crystal	symmetry	system	experiment	functional	remark	result
AgNaCl2	R-3m, No. 166	-	-	PBE	-	formation energy per atom -1.1 eV/atom
InTaN2F2	P-4m2, No. 115	-	-	GW (G0W0@PBE)	-	theoretical band gap Eg 2.0 eV
WSi	P-6m2, No. 187	-	-	PBEsol	-	atomic volume 15 Å3/atom
Ta2NbN3	P-6, No. 174	+1% (10-10) biaxial strain	-	PBE	-	atomic volume 12 Å3/atom
ordered Cd0.5Zn0.5Cl2	I-4, No. 82	(100) in-plane biaxial strain of -1.5%, no out-of-plane cell relaxation	-	PBEsol	-	average nearest-neighbor distance 2.296 Å; shortest Zn–neighbor distance in the first coordination shell 2.261 Å; distance from zinc to the furthest atom in its first coordination sphere 2.262 Å
ordered Mo0.75W0.25O2	P2/m, No. 10	-	-	PBEsol	-	theoretical band gap Eg 0.0 eV
CdCl2-type nickel chloride	-	+1% (0001) biaxial strain	unstrained NiCl2 (R-3m): band gap 4.7 eV	HSE06	-	theoretical band gap Eg 4.1 eV
Ti2HfMoC4	P2/m, No. 10	ε_[001] = +3.6%, uniaxial	-	PET-OMat-S (machine-learned potential)	-	ΔE vs. the undeformed cell 18.20 meV atom⁻¹; σ (uniaxial, tension positive) 14.80 GPa
BaSrRu2O6	Imm2, No. 44	-	-	PBEsol	-	formation energy per atom -1.9 eV/atom
manganese(II) bromide	P-3m1, No. 164	keeping the CoBr2 lattice	unstrained MnBr2 (CdI2 type, P-3m1): ordered moment 5 μB (for Mn)	PBE	-	maximum local spin moment 4.437 μ_B
ordered Si0.5Ge0.25Sn0.25	P3m1, No. 156	ε_[11-20] = +2.25%, uniaxial	-	PBE	-	theoretical band gap Eg 0.0 eV
zinc oxide	P6_3mc, No. 186	-	ZnO (hexagonal, P63mc): density 5606 kg/m³ (293 K)	PBEsol	-	ρ_calc 5.702 g/cm3; average nearest-neighbor distance 1.974 Å; lattice constant a 3.227 Å; lattice parameter c 21.02 Å; average distance from the O site to its 4 nearest neighbors 1.974 Å
FeCoSn2	P6/mmm	-	-	PBE	-	atomic volume 18 Å3/atom
ordered W0.75Mo0.25S2	P-6m2, No. 187	+2.4% (0001) biaxial strain	-	PBE+D3(BJ)	-	strain component in the direction normal to (0001) -0.762 %
YMg3Si2	P6/mmm, No. 191	1 GPa	-	PBEsol	-	volume strain εV -1.550 %
CuAg2TeS3I	Cm, No. 8	-	-	SevenNet-0+D3(BJ) (machine-learned potential)	without LO-TO splitting	highest phonon wavenumber at q = 0 (without LO–TO splitting) 317 cm-1
LaFe3Si2	P6/mmm, No. 191	+1.2% (0001) biaxial strain	-	rSCAN	doubtful	ΔE vs. the undeformed cell 2.511 meV atom⁻¹
PbSi2N4	I-42d, No. 122	-	-	PBE	doubtful	average high-frequency dielectric constant 7.846; zero-frequency electronic refractive index (directional average) 2.801
In3Al3AsSb5	Pmm2, No. 25	-	-	PBEsol	-	formation energy per atom -0.1 eV/atom
MoSeTe	P-6m2, No. 187	-	-	PBE+D3(BJ)	-	second-order elastic constant C33 68.94 GPa; second-order elastic constant C44 26.57 GPa; orientationally averaged effective hole mass (harmonic average) 0.786 m_0
Ru2Co2NiSi10	Cm	+1% biaxial strain in the (001) plane	-	PBEsol	-	density of states N(E) averaged over approximately EF ± 0.4 eV 0.373 states/eV per atom; ΔE vs. the undeformed cell 1.688 meV atom⁻¹; average in-plane stress (tensile positive) 1.637 GPa
InTl2GaSe4	P2/m, No. 10	-	-	PET-OMAD-S (machine-learned potential)	-	atomic volume 25 Å3/atom
IrAl	Pm-3m, No. 221	keeping the NiAl lattice	-	PET-OMAD-S (machine-learned potential)	-	Hill shear modulus 190.9 GPa; Young's modulus E in the Hill approximation 498.2 GPa; second-order elastic constant C11 631.8 GPa; second-order elastic constant C12 323.2 GPa; second-order elastic constant C44 220.1 GPa; polycrystalline Poisson's ratio ν (Hill average) 0.305
CSi3	P3m1, No. 156	ε_[0001] = -0.5%, uniaxial	-	PBE	-	atomic volume 15 Å3/atom
Rb6Mn2O7	P2_1/c, No. 14	-	-	PBE+U	-	atomic volume 21 Å3/atom
Sn3Al	P4/mmm, No. 123	-	-	LDA	doubtful: it relaxed to a cell whose proportions differ from the given one's by over 8%	atomic volume 24 Å3/atom
KLaSn2O6	P4/mmm, No. 123	-	-	GW (G0W0@PBE)	-	theoretical smallest direct gap 2.919 eV
CuPdNiZn	F-43m	-	-	PET-OMat-S (machine-learned potential)	-	atomic volume 13 Å3/atom
InGaAlP3	P3m1, No. 156	+0.75% (11-20) biaxial strain	-	HSE06@PBE	-	theoretical smallest direct gap 1.936 eV
Be2CuZnAl2	Pm, No. 6	-	-	r2SCAN	-	density of states N(E) averaged over approximately EF ± 0.4 eV 0.229 states/eV per atom
CrSb2	Fdd2	-	CrSb2 (Pnnm): volume 22.59 Å³/atom (diffraction)	PBE	-	atomic volume 23 Å3/atom
ordered Ga0.2Al0.8P	Cm, No. 8	-	-	rSCAN	doubtful: it includes the strain energy of another functional's geometry	formation energy per atom -0.7 eV/atom